Computed values

As measured, SnSe2 (P-3m1) has a band gap of 1.0 eV (n-type).
Task: estimate the rev-vdW-DF2 result for 1T-SnSe2 (space group P-3m1) (-2% uniaxial strain along [1-100]).
Answer: calculated VBM–CBM gap 0.15 eV

Task: estimate the HSE06@PBE result for GeSiO4 (space group P21) (-1.6% biaxial strain in the (001) plane).
Answer: calculated VBM–CBM gap 6.12 eV

Task: estimate the PBEsol result for tetragonal TaNbN (space group P4/nmm) (+2% biaxial strain in the (110) plane, other dimensions held).
Answer: avg. NN distance r_NN 2.230 angstrom, min. Nb–1NN distance 2.237 angstrom and d_max from Nb to its first coordination shell 2.237 angstrom

Task: estimate the PBE result for a 2D form of NbMoSe4 (+2.25% biaxial strain in its plane).
Answer: avg. NN distance r_NN 2.580 angstrom, thickness between the outermost atoms 3.317 angstrom, min. Se–1NN distance 2.571 angstrom and d_max from Se to its first coordination shell 2.628 angstrom

Q: What does PBE+D3(BJ) give for trigonal W4S5Se3 (space group P3m1)?
A: The calculated minimum direct band gap is 1.257 eV.

Q: What does PBE give for ilmenite MgTiO3 (-2% uniaxial strain along [11-20]) (remark: doubtful: the k-points may have missed a band edge, or a crossing of bands)?
A: The CBM effective mass is 3.32 m₀.

Task: estimate the PET-OMat-S (machine-learned potential) result for rhombohedral NaTiNI (space group R3m).
Answer: lowest ω_opt(Γ) (< 0 if imaginary) 76.81 cm-1

Task: estimate the GFN1-xTB (tight binding) result for tetragonal HfZr3Se8 (space group P-4m2) (at 1.5 GPa).
Answer: calculated VBM–CBM gap 0.44 eV

Q: What does PBEsol give for orthorhombic SnGeN2 (space group Ima2) (+2.4% shear strain between [001] and [100])?
A: The CBM effective mass is 0.26 m₀.

Task: estimate the PBE result for orthorhombic Ta2MoCN2 (space group Amm2).
Answer: E_f -0.77 eV per atom

Q: What does SevenNet-0 (machine-learned potential) give for hexagonal TaSiC2 (space group P6_3mc)?
A: The bulk modulus B is 198 GPa.

Task: estimate the LDA result for Mo2SeS3 (space group P3m1) (-0.8% biaxial strain in the (0001) plane).
Answer: directional harmonic mean hole mass ⟨1/m_h*⟩⁻¹ 0.878 m₀

Q: What does AM05+SOC give for hcp Ir (space group P63/mmc) (-2% biaxial strain in the (0001) plane)?
A: The mean density of states in a window of roughly ±0.2 eV centred on E_F is 1.123 states/eV per atom.

Task: estimate the rev-vdW-DF2 result for orthorhombic HfZrN (space group Cmmm).
Answer: N(E_F) 0.473 states/eV per atom

In experiments on KO3Cl (P21/m), the size of the birefringence is 0.115 (at 589 nm). In experiments on KO3Cl (monoclinic, P21/m), the refractive index is 1.409 (at 589 nm, lower of two listed indices).
Task: estimate the PBEsol result for KO3Cl phase II.
Answer: lowest ω_opt(Γ) (< 0 if imaginary) 97.35 cm-1, average ε_∞ 2.480, direction-averaged n(0) 1.575 and refractive index difference n_e − n_o -0.125

Experiment gives unstrained Mn2PtPd (alloy, P4/mmm) an ordered moment of 4.09 μB (for Mn, 296 K, neutron powder diffraction).
Task: estimate the PBEsol result for orthorhombic Mn2PtPd (space group Pmmm) (+3.6% uniaxial strain along [100], other dimensions held).
Answer: largest atomic spin magnetic moment 3.640 μB, E(ε) − E(0) 14.40 meV per atom and uniaxial stress (tension positive) 8.881 GPa

Q: What does PBE give for tetragonal ScMn4Ga4Al4 (space group I4/mmm)?
A: The magnetic moment per atom is 0.57 μ_B/atom.

Task: estimate the GFN1-xTB (tight binding) result for 2H-SiGe.
Answer: Hill shear modulus 37.86 GPa, E_VRH 97.34 GPa and ΔE relative to Pmma 31.34 meV per atom

Q: What does PBE give for monoclinic Cd6Hg2MgZnTe10 (space group Pm) (-1% biaxial strain in the (001) plane)?
A: The V/N is 35.0 Å^3/atom.

Q: What does PBEsol give for monoclinic MgCd2HgS4 (space group Cm)?
A: The directional harmonic mean hole mass ⟨1/m_h*⟩⁻¹ is 0.317 m₀.

Task: estimate the WC result for trigonal Ag2PbGeO4 (space group P-3m1) (at 4 GPa).
Answer: mean density of states in a window of roughly ±0.2 eV centred on E_F 0.347 states/eV per atom

Task: estimate the PET-MAD-S 1.6 (machine-learned potential) result for orthorhombic LaOH (space group Fddd) (at 12 GPa).
Answer: V/N 15.4 Å^3/atom

Q: What does PBE+U give for monoclinic BaNiAlF7 (space group C2/c)?
A: The a-axis lattice constant is 9.367 angstrom, the unit cell dimension b is 9.347 angstrom, the length of lattice vector c is 7.373 angstrom and the angle between the a and c axes of the conventional cell is 122.5 °.

Q: What does PBE give for hexagonal LuNiP (space group P6_3/mmc)?
A: The calculated gap between occupied and unoccupied bands at the sampled k-points (may overestimate the band gap, reported as 0 below 0.1 eV) is 0.00 eV.